When ZrY5N4 (C2/m) is calculated with r2SCAN, the average volume per atom is 17.4 Å^3/atom. When TiSc2O5 (Cmcm) is calculated with r²SCAN+U, the average volume per atom is 12.5 Å^3/atom. As measured, La4Ni3O10 (Cmce) has a volume of 12.16 Å³/atom (diffraction). We ran r2SCAN on orthorhombic La-4310 (Cmce) and found that its average volume per atom is 12.2 Å^3/atom. When FeCoB2 (Pmc21) is calculated with r2SCAN, the average volume per atom is 7.8 Å^3/atom. In the lab, SnK2As2S6 (P-3) shows a volume of 25.59 Å³/atom (293 K, diffraction). We ran r²SCAN+rVV10 on SnK2As2S6 (P-3) and found that its average volume per atom is 25.2 Å^3/atom. We ran r²SCAN+rVV10 on NiGeSb (Pbca) and found that its average volume per atom is 17.6 Å^3/atom. We ran r²SCAN+D4 on hexagonal Sb2Te (P-3m1) and found that its average volume per atom is 32.0 Å^3/atom. When Ba2GeS4 (Pnma) is measured, the volume is 26.92 Å³/atom (diffraction). When Ba2GeS4 (Pnma) is calculated with r2SCAN, the average volume per atom is 27.5 Å^3/atom. When NbLa2KO6 (C2/m) is calculated with r2SCAN, the average volume per atom is 15.8 Å^3/atom. We ran r2SCAN on IrFeZr (Imma) and found that its average volume per atom is 15.9 Å^3/atom. We ran r2SCAN on Ni5Os2 (C2/c) and found that its average volume per atom is 11.5 Å^3/atom. As measured, HfSi2 (Cmcm) has a volume of 16.23 Å³/atom (diffraction). We ran r2SCAN on C49 hafnium disilicide (Cmcm) and found that its average volume per atom is 16.2 Å^3/atom. Experimentally, Al2SiO5 (P-1) has a volume of 9.19 Å³/atom (diffraction). We ran r2SCAN on Al2SiO5 (I41/amd) and found that its average volume per atom is 9.9 Å^3/atom. When ZnGa2GeN4 (I-42m) is calculated with r²SCAN+rVV10, the average volume per atom is 11.3 Å^3/atom. When InHgAc (C2/m) is calculated with r2SCAN, the average volume per atom is 29.7 Å^3/atom. We ran r²SCANh on Al5As3Se3 (Pmm2) and found that its average volume per atom is 24.0 Å^3/atom. When Ni4La2GeP3 (P4mm) is calculated with r2SCAN, the average volume per atom is 15.9 Å^3/atom. When Ni4HfP2 (P42/mnm) is calculated with r2SCAN, the average volume per atom is 11.9 Å^3/atom. When chalcopyrite MgSiAs2 (I-42d) is calculated with r2SCAN, the average volume per atom is 23.3 Å^3/atom. When NiY2 (C2/m) is calculated with r2SCAN, the average volume per atom is 24.6 Å^3/atom. When SnAuY2 (Fm-3m) is calculated with r²SCAN+rVV10, the average volume per atom is 24.6 Å^3/atom. When ScRh6P4 (P-6) is calculated with r2SCAN, the average volume per atom is 14.0 Å^3/atom. When ScFe6Ga6 (Immm) is measured, the volume is 13.99 Å³/atom (diffraction). When ScFe6Ga6 (Immm) is calculated with r2SCAN, the average volume per atom is 13.8 Å^3/atom. When ZnBa2Se3 (Pnma) is calculated with r2SCAN, the average volume per atom is 30.1 Å^3/atom. We ran r2SCAN on Dy3Co2Ge4 (C2/m) and found that its average volume per atom is 18.6 Å^3/atom. We ran r2SCAN on NiNbGe2 (P4/nmm) and found that its average volume per atom is 14.8 Å^3/atom. We ran r2SCAN on Th2CN (R-3m) and found that its average volume per atom is 18.4 Å^3/atom. We ran r²SCAN+rVV10 on In2Nb3Se4S2 (P-6m2) and found that its average volume per atom is 21.8 Å^3/atom. When Cd2MgSe2S (Cmc21) is calculated with HSE06, the average volume per atom is 26.8 Å^3/atom. When Ta2Te2S (P21/m) is calculated with r2SCAN, the average volume per atom is 22.8 Å^3/atom. When InZn2AgS4 (I-42m) is calculated with r2SCAN, the average volume per atom is 21.9 Å^3/atom. We ran r2SCAN on Al12Fe7 (P-1) and found that its average volume per atom is 13.6 Å^3/atom.